How well do first-principles methods describe Ce2BiO2 (I4/mmm)?

Lattice constant a. Calculations give 3.974 Å with PBEsol. In the lab it is 4.034 Å (diffraction).

Volume. Calculations give 21.27 Å³/atom with SevenNet-0 (machine-learned potential), 21.29 Å³/atom with r2SCAN, 21.23 Å³/atom with MACE-MPA-0 (machine-learned potential), 20.32 Å³/atom with WC, 20.16 Å³/atom with PBEsol and 21.32 Å³/atom with PET-OMat-S (machine-learned potential). In the lab it is 22.35 Å³/atom (diffraction).

Lattice constant c. Calculations give 12.77 Å with PBEsol. Measurements give 13.746 Å (ThCr2Si2-type, powder, diffraction) and 13.74 Å (powder).